HfGaAl (P4/nmm) was studied in PBEsol, where its density of states within about 0.4 eV of the Fermi level equals 0.395 states/eV per atom.
Within PET-OMat-S (machine-learned potential), neutral Pd_i in LaYPd4Al2 (P-6m2) (32-atom supercell, elemental reference states) is found to have a defect formation energy of -0.59 eV.
Pb_V in L12 VPd3 (12.5% Pb-doped) was studied in PBEsol (remark: not the ground state), where its lattice constant a equals 3.863 Å, its mean distance from the doped site to its 12 nearest neighbours equals 2.820 Å and its change in volume per atom equals 1.998 %.
Zr substituting for Hf in Hf6CN (P-31c) (1 in 24) was studied in r²SCAN, where its substitution energy equals 0.03 eV.
Within HSE06, YBiO3(10-11) (R-3) (9.8 Å thick film) is found to have a theoretical band gap of 3.80 eV. Experiment gives YBiO3 (defective fluorite-type cubic, Fm-3m) a smallest direct gap of 3.6 eV (film, spectroscopic ellipsometry and optical transmission).
Within PBEsol, N_O (site 1 of 9) in TiO (Pm) (substituted fraction x = 1/18) is found to have a density of states within about 0.4 eV of the Fermi level of 0.193 states/eV per atom.
Ba3NiO5 (I4/mcm) was studied in PBEsol, where its density of states within about 0.4 eV of the Fermi level equals 0.626 states/eV per atom, its spin polarisation near the Fermi level equals -23.06 % and its largest spin moment on one atom equals 1.851 μB.
Within PBEsol, BaPb4Se5 (Immm) is found to have an energy of formation of -0.84 eV per atom.
Within HSE06, Mg2IrSi2(100) (P4/mbm) (9.3 Å thick film) (remark: doubtful: it includes the strain energy of another functional's geometry) is found to have a surface energy of 1.74 J/m².
PtCo3 (Fmmm) was studied in PBEsol, where its longitudinal speed of sound in a polycrystal equals 5.433 km/s, its transverse speed of sound in a polycrystal equals 2.872 km/s and its elastic Debye temperature equals 420.7 K.
A nanosheet of RhClI2 (C2/m) (1L nanosheet) was studied in HSE06+D3, where its theoretical band gap equals 2.50 eV.
BaGa (I4/mmm) was studied in LDA, where its theoretical band gap equals 0.00 eV.
Within PET-MAD-S 1.6+D3(BJ) (machine-learned potential), TeO3 (C2/m) is found to have a volume of 13.9 Å³ per atom. As measured, TeO3 (R-3c) has a volume of 11.27 Å³/atom (diffraction).
Within HSE03, Ca2CuFeO3Se(100) (P4/nmm) (3.8 Å thick film) is found to have a net moment of 0.60 μB per atom.
Hf5TaFe4(101) (P4/mmm) (9.2 Å thick film) was studied in optB88-vdW, where its density of states within about 0.2 eV of the Fermi level equals 0.819 states/eV per atom.
NbSn2 (I4/mmm) was studied in PBEsol, where its energy of formation equals -0.17 eV per atom.